DFT results

Calculations on Co3Ni3Ge2Si4 in Pm (at 8 GPa) with PET-OMAD-S (machine-learned potential) yield a volume of 11.1 Å^3/atom. Calculations on orthorhombic SrCu2SiTe4 in I222 with DFT-r2SCAN yield an E_f of -0.51 eV per atom. With PBEsol+D3, we obtain for monoclinic tellurium in P21 (remark: doubtful: it includes the strain energy of another functional's geometry) a relative energy E_rel (reference: P41 structure) of 29.52 meV atom⁻¹. Calculations on cubic Sr4Ga6O12S in I-43m (+1.5% biaxial strain in the (001) plane) with DFT-HSE06 yield a theoretical minimum vertical band gap of 3.717 eV. Calculations on triclinic C12H14Cl2N2O8 in P-1 with DFT (LDA) (remark: doubtful) yield an electron effective mass m* of 2.28 m₀. Calculations on tetragonal MoPt3Cu2 intermetallic in P4/mmm (+1% biaxial strain in the (001) plane) with SCAN yield a N(E) within ~0.2 eV of EF of 0.574 states/eV per atom. Calculations on tetragonal Ti5Ni4Pt intermetallic in P4/mmm with DFT-r2SCAN yield a D_calc of 8.084 g/cm^3, an average nearest-neighbor distance of 2.587 angstrom, an a of 2.886 angstrom, a length of lattice vector c of 16.50 angstrom and a d_avg (Ni site to first-shell neighbours) of 2.665 angstrom. Calculations on C6H8O4 in P1 (at 4 GPa) with rVV10 yield a volume of 7.5 Å^3/atom. Calculations on hexagonal Cu7Ag intermetallic in P-6m2 (-1.5% biaxial strain in the (10-10) plane) with GFN1-xTB (tight binding) yield a ΔE vs. the undeformed cell of 1.799 meV atom⁻¹ and a ⟨σ∥⟩ (tension positive) of -1.428 GPa. With rVV10, we obtain for C6H14Cl2N2O2Zn in P-1 (at 6 GPa) a volume of 8.3 Å^3/atom. When C6H14Cl2N2O2Zn (P-1) at ambient pressure is measured, the volume is 11.14 Å³/atom (150 K, diffraction). With DFT-HSE06, we obtain for Co2AgSb4 in R-3m an E_f of 0.11 eV per atom. Calculations on MnFe in Pmma with DFT-PBEsol yield a volume of 10.0 Å^3/atom. With DFT-PBEsol, we obtain for tetragonal Pb2OF2 in P42/nmc a D_calc of 8.202 g/cm^3, an average nearest-neighbor distance of 2.352 angstrom, an a of 8.155 angstrom, a length of lattice vector c of 5.704 angstrom and a mean distance d_avg of the 6 nearest atoms from the Pb site of 2.480 angstrom. In experiments on it, the density is 8.16 g/cm³ (single crystal, measured density) and a = 8.155, c = 5.722 Å (single crystal, X-ray diffraction). Calculations on NbPt4Se10 in C2/m with rev-vdW-DF2 yield an E_f of -0.41 eV per atom. Calculations on tetragonal CuIn5S4Se4 in P-42m with DFT-PBEsol yield an electron effective mass m* of 0.08 m₀. With N12, we obtain for monoclinic TiTaO4 (titanium tantalum oxide) in P21/c a net magnetic moment μ of 0.17 μB/atom.